In4Al2P3Sb2As (space group Cm) (on the lattice of In4Ga2P3Sb2As) was studied in SCAN, where its calculated Eg (direct) equals 0.509 eV. CdZn3Te4 (space group P3m1) (+1.2% biaxial strain in the (0001) plane) was studied in PBE0@PBE, where its calculated Eg (direct) equals 2.492 eV. In experiments on TiO2 (anatase, I41/amd), the smallest direct gap is 3.5 eV. TiO2(B) (space group No. 12) was studied in DFT-PBEsol, where its calculated Eg (direct) equals 2.979 eV. Experiment gives MgZnO2 (alloy, P63mc) a band gap of 4.5 eV (film). Within GW (G0W0@PBE), MgZnO2 (space group P-4m2) is found to have a calculated Eg (direct) of 3.866 eV. Measurements on In0.25Ga0.75N (alloy, P63mc) find a band gap of 2.55 eV (film, 105 nm, 295 K, optical transmission). orthorhombic ordered In0.25Ga0.75N (space group No. 38) was studied in PBEsol0, where its calculated Eg (direct) equals 2.392 eV. Within DFT-PBE, cubic GeTe (space group No. 225) is found to have a calculated Eg (direct) of 0.379 eV. monoclinic Mg2LaNbO6 (space group No. 12) was studied in HSE06@PBE, where its calculated Eg (direct) equals 4.843 eV. Measurements on MoSe1.5Te0.5 (alloy, P63/mmc) find an optical gap of 1.42 eV (1 layer, photoluminescence peak). Within DFT-PBE, trigonal ordered MoSe1.5Te0.5 (space group No. 156) is found to have a calculated Eg (direct) of 1.125 eV.